DFT results

Within DFT-PBE, rock salt TaC (001) in Fm-3m (4.5 Å thick film) is found to have a work function of 3.23 eV. When it is measured, the work function is 4.3 eV ((001) face, experiment quoted from Aizawa).
Within DFT-PBE, Fe5 Ni1 (010) in Cmmm (3.9 Å thick film) is found to have a work function of 4.64 eV.
Within DFT-r2SCAN, a (010) film of TiIrSi2 (about 9 Å thick (on the ordered crystal's own axes)) is found to have a work function of 4.79 eV.
Within DFT (LDA), Al1 Cu1 (100) in C2/m (7.6 Å thick film) is found to have a work function of 4.71 eV.
Within DFT-PBE, a (111) slab of Ir3 Sc1 (around 9 Å in thickness) is found to have a work function of 4.52 eV.
B2 ScRh (110) (6.8 Å thick film) was studied in SCAN (remark: doubtful), where its work function equals 4.11 eV.
Within DFT-r2SCAN, Mo1 Ta2 W2 (010) in Fmm2 (6.8 Å thick film) is found to have a work function of 4.87 eV.
Within DFT-PBEsol, zinc blende FeN (110) in F-43m (8.9 Å thick film) (remark: doubtful) is found to have a work function of 5.07 eV.
A (100) slab of O2 Ru1 (~11 Å thick, outermost O replaced by Se) was studied in DFT-PBEsol, where its work function equals 5.05 eV.
Within PBE+D3(BJ), a nanosheet of Br1 Mo1 P1 in P6<sub>3</sub>mc (thickness of 2 layers) (remark: doubtful) is found to have a work function of 5.72 eV.
Within DFT (LDA), a nanosheet of Nb1 Te4 W1 in Pmn2<sub>1</sub> (thickness of 2 layers) is found to have a work function of 4.98 eV.
Within DFT-r2SCAN, the (010) surface of PdNiSi2 in Pmn21 (21.5 Å film) is found to have a work function of 4.86 eV.
Al1 In3 N6 Sc2 (010) in C2/m (4.8 Å thick film) was studied in DFT-PBE, where its work function equals 3.33 eV.
As1 Ga1 Ni2 (100) in Pmn2<sub>1</sub> (3.5 Å thick film) was studied in DFT (LDA), where its work function equals 4.64 eV.
The (001) surface of W2MoSi6 in C222 (13.2 Å film) was studied in DFT-PBE, where its work function equals 4.23 eV.
Within DFT-PBEsol, Mo1 N1 W1 (11-20) in R3m (5.7 Å thick film) is found to have a work function of 4.20 eV.
Within DFT-PBEsol, Co1 Hf1 W1 (110) in Fmmm (6.4 Å thick film) is found to have a work function of 4.38 eV.
Within DFT-PBEsol, Co2 Ge1 Si1 (100) in P2<sub>1</sub> (8.9 Å thick film) is found to have a work function of 4.59 eV.
The (110) surface of MgCu in P4mm (8.8 Å film) was studied in DFT-PBEsol, where its work function equals 3.93 eV.
Within revPBE, the (10-10) surface of hcp Fe in P63/mmc (17.0 Å film) (remark: doubtful) is found to have a work function of 4.41 eV. Experiment gives Fe (Im-3m) a work function of 4.67 eV.
Within DFT-r2SCAN, Mo1 N2 Zr1 (11-20) in P-6m2 (6.0 Å thick film) is found to have a work function of 3.57 eV.
A (001) slab of Mo1 W2 (~14 Å thick, outermost W replaced by Ta) was studied in DFT-PBE, where its work function equals 4.12 eV.
Within RPBE, a (11-20) slab of As1 P1 Ta2 (around 10 Å in thickness) is found to have a work function of 4.06 eV.
Within DFT-PBE, As1 Nb1 P1 V1 (100) in Imm2 (10.0 Å thick film) is found to have a work function of 4.55 eV.